Formula & Space group & Functional & Remark & Result & experimental value \\
\hline
ordered In$_{0.5}$Al$_{0.5}$P & I$\bar{4}$2d & LDA & - & lattice constant a 5.625 Å; lattice constant c 11.220 Å & - \\
tetragonal BiOI & P4/nmm & optB88-vdW & - & lattice constant a 4.030 Å; lattice constant c 9.314 Å & a = 3.984, c = 9.128 Å (tetragonal) \\
tetragonal Fe2B & I4/mcm & B3LYP & - & lattice constant a 5.140 Å; lattice constant c 4.362 Å & a = 5.109, c = 4.249 Å (tetragonal I4/mcm, 0 K) \\
rock-salt KBr & Fm-3m & HSE06 & - & lattice constant a 6.664 Å & a = 6.6 Å (NaCl type, 298 K) \\
ScF3 & Pm-3m & PBE & - & lattice constant a 4.063 Å & a = 4.011 Å (cubic ReO3-type, synchrotron X-ray powder diffraction) \\
α-Sr$_{3}$(PO$_{4}$)$_{2}$ & - & HSE06+D3 & - & lattice constant a 5.339 Å; lattice constant c 19.617 Å & a = 5.389, c = 19.79 Å (rhombohedral, hexagonal axes) \\
Ag8SnSe6 & Pmn21 & PBE & it relaxed far from the starting structure & lattice constant a 8.089 Å; lattice constant b 7.929 Å; lattice constant c 11.246 Å & a = 7.917, b = 7.822, c = 11.045 Å (diffraction, on the paper's own axes) \\
NaInSe2 & R-3m & r2SCAN+rVV10 & - & lattice constant a 3.978 Å; lattice constant c 20.718 Å & a = 3.972, c = 20.89 Å (diffraction) \\
Cs$_{2}$Cd$_{3}$Te$_{4}$ & Ibam & LDA & - & lattice constant a 6.570 Å; lattice constant b 12.909 Å; lattice constant c 14.993 Å & a = 6.667, b = 13.01, c = 15.39 Å (diffraction, on the paper's own axes) \\
Na7Co2O6 & C2/c & HSEsol & - & lattice constant a 14.411 Å; lattice constant b 5.709 Å; lattice constant c 10.494 Å; cell angle β 105.24 degrees & - \\
BaSm2Ti4O12 & Pm & HSEsol & - & lattice constant a 12.065 Å; lattice constant b 7.544 Å; lattice constant c 22.179 Å; cell angle β 90.38 degrees & - \\
In4Te3 & Pnnm & HSEsol & - & lattice constant a 12.697 Å; lattice constant b 15.592 Å; lattice constant c 4.423 Å & a = 12.749 Å (single crystal, single-crystal X-ray diffraction, on the paper's own axes) \\
orpiment (As2S3) & P21/c & BLYP & - & lattice constant a 5.085 Å; lattice constant b 17.922 Å; lattice constant c 12.521 Å; cell angle β 113.97 degrees & a = 4.22, b = 9.57, c = 11.46 Å (monoclinic layered orpiment, powder XRD, on the paper's own axes) \\
Cs2AgF4 & Cmce & vdW-DF-cx & - & lattice constant a 14.351 Å; lattice constant b 6.404 Å; lattice constant c 6.404 Å & - \\
InF3 & R-3c & vdW-DF3-opt2 & - & lattice constant a 5.205 Å; lattice constant c 14.746 Å & a = 5.419, c = 14.43 Å (VF3 type) \\
A15 V$_{3}$Ge & - & SCAN & - & lattice constant a 4.718 Å & a = 4.783 Å (Cr3Si type) \\